With DFT-r2SCAN, we obtain for rhombohedral Sn<sub>4</sub>GeTe<sub>4</sub>Se (R3m) a formation energy of -0.24 eV per atom.

Calculations on monoclinic Mg<sub>5</sub>ZnO<sub>6</sub> (C2/m) with DFT-r2SCAN yield an electronic permittivity by r2SCAN of 3.23.

With DFT-r2SCAN, we obtain for cubic FeN (F-43m) a volume of 10.9 Å³ per atom. As measured, FeN (F-43m) has a volume of 9.99 Å³/atom (diffraction).

Calculations on a (101) slab of tetragonal TlAgZn<sub>2</sub>S<sub>4</sub> (I-42m) with DFT-r2SCAN yield a surface energy of 0.49 J/m².

Calculations on monoclinic Ta<sub>3</sub>Nb<sub>2</sub>Ru (C2/m) with DFT-r2SCAN yield a mean energy of a set of vacancies of 2.96 eV.

With DFT-r2SCAN, we obtain for a (011) slab of orthorhombic NbVO<sub>5</sub> (Pnma) a surface energy of 0.54 J/m².

Calculations on monoclinic Gd<sub>12</sub>Nb<sub>3</sub>PO<sub>28</sub> (C2/m) with DFT-HSE06 yield a calculated band gap of 4.17 eV.

With r²SCANh, we obtain for Sr8Ta15PO48 (P1) a magnetic moment of 0.00 μB per atom.